DFT results

* ordered Hg₀.₅Zn₀.₅S in P3m1, (112̄0) surface plane, 7.9 Å thin film: RPBE (remark: doubtful: it includes the strain energy of another functional's geometry) surface energy 0.05 J m-2
* Mg2GeSiN4 in Pc, neutral Si-on-Ge antisite, 32-atom cell: PBEsol mean outward relaxation of the nearest neighbours around the defect -0.099 Å, largest displacement magnitude among host-lattice atoms 0.109 Å
* LiCrSi₂O₆ pyroxene in C2/c, neutral Si_Cr center, 40-atom supercell: r2SCAN M_tot per cell 10 μ_B, largest single-site spin moment (m_max) 3.063 μ_B
* Pb, (001) film, about 7 Å thick, with Sb for the outermost Pb: PBE electronic DOS in a window of about ±0.2 eV centered on the Fermi energy 0.697 states/eV per atom
* W2SSe3 in P3m1, neutral W vacancy (next to 6 Se), 24-atom cell: optB88-vdW (remark: doubtful: the moment doesn't fit the electron count, so bands are partly filled on this k-mesh) calculated occupied-unoccupied gap 0.000 eV
* In₂Al₃As₄Sb in R3m: PBEsol (remark: doubtful: the gap is so narrow that the bands may be inverted) harmonic mean of the directional hole effective masses 0.131 m₀
* VTaC₂ in R3̄m, (101̄0) surface plane, 3.5 Å thin film: LDA mean NN distance 2.018 Å, extent of the slab's atomic coordinates along the surface normal 2.173 Å, minimum atomic pair distance r_min 1.968 Å
* GeCrTe₃, two-dimensional crystal: PBE electron affinity (EA) 4.58 eV
* lucabindiite (KAs₄O₆Cl), Si_As center, on 1 of 12 sublattice sites: HSE06@PBE calculated widest band gap in the vicinity of the Fermi level 2.799 eV, calculated occupied-unoccupied gap 2.799 eV, M_tot per cell 1 μ_B, largest single-site spin moment (m_max) 0.264 μ_B
* Pb₄SnS₃Te₂ in I4mm: r2SCAN (remark: doubtful: the gap is so narrow that the bands may be crossed or inverted) calculated Eg 0.13 eV
* 3R-MoSSe in R3m, two-dimensional crystal, layer count 4: rVV10 calculated Eg 0.00 eV [experiment: MoSSe (P3m1): optical gap = 1.78 eV (film, 1 layer, 0 K, photoluminescence of the neutral exciton)]
* In₆SbAs₅ in P31m: PBE (remark: doubtful: it includes the strain energy of another functional's geometry) energy relative to the composition-weighted average of InSb and InAs in their P63mc forms 6.703 meV atom⁻¹
* MgTiNi2Bi2 in R3m, (11-20) surface, 8.6 Å film: PBEsol ionization potential (IP) 4.18 eV
* CaGa2 in P63/mmc, neutral Ga vacancy, 24-atom cell: PBE+D3(BJ) electronic DOS in a window of about ±0.4 eV centered on the Fermi energy 0.305 states/eV per atom
* ordered W₀.₅Mo₀.₅N in P3m1, S_N center (site 3 of 4), on 1 of 16 sublattice sites: PBEsol cell parameter a 5.725 Å, unit-cell parameter c 5.730 Å, average distance from the dopant site to its 6 nearest neighbors 2.351 Å, atomic volume change ΔΩ/Ω0 2.670 %
* Fe2PtNi9 in Cmmm, Al substituting for Ni (site 4 of 4), 11.1% Al: PBEsol (remark: doubtful) electronic DOS in a window of about ±0.4 eV centered on the Fermi energy 1.053 states/eV per atom, M_tot per cell 9.459 μ_B, largest single-site spin moment (m_max) 2.685 μ_B
* WMo₂S₃Se₃ in Cm, two-dimensional crystal, layer count 2: PBE+D3(BJ) (remark: doubtful) ionization potential (IP) 4.87 eV
* ordered AlP₀.₈As₀.₂ in R3m, neutral V_Al center (site 3 of 5), 30-atom supercell: LDA (remark: doubtful: the moment doesn't fit the electron count, so bands are partly filled on this k-mesh) calculated widest band gap in the vicinity of the Fermi level 0.844 eV, calculated occupied-unoccupied gap 0.000 eV
* vacancy-ordered double perovskite Cs2SnCl6 in Fm-3m, (110) surface, 3.7 Å film: PBEsol+D3(BJ) ionization potential (IP) 6.65 eV
* Hg₅In₂Te₈ in I4̄m2, Tl_Hg center (site 1 of 2), on 1 of 10 sublattice sites: r2SCAN (remark: doubtful: it includes the strain energy of another functional's geometry) ΔE_sub 0.33 eV
* TiMoSi₄ in F222, (1 1 0) surface plane, 6.1 Å thin film: PBEsol electronic DOS in a window of about ±0.2 eV centered on the Fermi energy 0.597 states/eV per atom
* Sr₅CdO₆ in Pmmm, neutral V_Sr center (site 1 of 3), 24-atom supercell: PBEsol mean outward relaxation of the nearest neighbours around the defect 0.154 Å, largest displacement magnitude among host-lattice atoms 0.234 Å
* LaRuSi in P4/nmm, As_Si center, on 1 of 8 sublattice sites: PBEsol electronic DOS in a window of about ±0.4 eV centered on the Fermi energy 0.660 states/eV per atom
* 2H-MoS₂, Fe_Mo center, on 1 of 8 sublattice sites: PBE+D3(BJ) M_tot per cell 2.005 μ_B, largest single-site spin moment (m_max) 1.754 μ_B
* β-NaFeO2-type MgSiN₂, (1 0 0) surface plane, 13.3 Å thin film: SevenNet-l3i5 (machine-learned potential) surface energy 1.90 J m-2
* MoMn in Cmmm, (0 1 0) surface plane, 12.7 Å thin film: WC (remark: doubtful) work function Φ 4.30 eV
* FeNi₃B₄ in Amm2, (0 1 0) surface plane, 5.7 Å thin film: PBEsol net magnetic moment μ 0.13 μ_B/atom
* Na4Ta2NbBiO12 in I4/mmm: PBEsol (remark: doubtful) harmonic mean of the directional hole effective masses 1.746 m₀
* orthorhombic perovskite SrRuO₃: PBE electronic DOS in a window of about ±0.4 eV centered on the Fermi energy 0.462 states/eV per atom, near-EF spin polarization -39.18 %
* VCl₃, Mg_V center in a sheet, 12.5% Mg doping: PBEsol (remark: doubtful) electronic DOS in a window of about ±0.4 eV centered on the Fermi energy 0.713 states/eV per atom, near-EF spin polarization 100 %
* InAlO₃ in R3c, (112̄0) surface plane, 7.7 Å thin film: PBEsol+D3 (remark: doubtful: it includes the strain energy of another functional's geometry) surface energy 1.79 J m-2
* Ga₂Al₂Sb₃As in R3m, (112̄0) surface plane, 8.7 Å thin film: PET-OMAD-S (machine-learned potential) surface energy 0.54 J m-2